Simulation summary

DFT-r2SCAN predicts that Ti<sub>5</sub>Ru<sub>4</sub>Pd intermetallic (space group P4/mmm, tetragonal) has an atomic volume of 14.6 Å^3/atom.
MACE-MPA-0 (machine-learned potential) gives hafnium carbide (Hf<sub>4</sub>C<sub>3</sub>) (space group R-3m, rhombohedral) an atomic volume of 14.3 Å^3/atom.
DFT-PBEsol predicts that Sc4PdCu2Ga (space group R-3m) has an atomic volume of 17.2 Å^3/atom.
DFT-PBEsol predicts that tantalum niobium vanadium nitride (TaNb<sub>2</sub>VN<sub>4</sub>) (space group P3m1, trigonal) has an atomic volume of 10.1 Å^3/atom.
In experiments on BAs (F-43m), the volume is 13.63 Å³/atom (diffraction). DFT-r2SCAN gives zinc blende BAs an atomic volume of 13.7 Å^3/atom.
DFT-r2SCAN predicts that TaW intermetallic (space group Fd-3m, cubic) has an atomic volume of 16.8 Å^3/atom.
DFT-r2SCAN gives Al<sub>4</sub>N<sub>2</sub>AsP (space group Cc, monoclinic) an atomic volume of 15.0 Å^3/atom.
DFT-r2SCAN gives TiMo2Ge6 (space group C222) an atomic volume of 15.3 Å^3/atom.
PET-OMAD-S (machine-learned potential) gives MgIn2Y3Zn3 (space group Amm2) an atomic volume of 21.5 Å^3/atom.
DFT-PBEsol gives copper gallium germanide (Cu<sub>6</sub>GaGe) (space group Pmm2, orthorhombic) an atomic volume of 12.3 Å^3/atom.
B1WC gives ZnSnPSb (space group Cc) an atomic volume of 26.0 Å^3/atom.
MACE-MPA-0 (machine-learned potential) gives Ag<sub>3</sub>Au intermetallic (space group Pmmn, orthorhombic) an atomic volume of 18.0 Å^3/atom.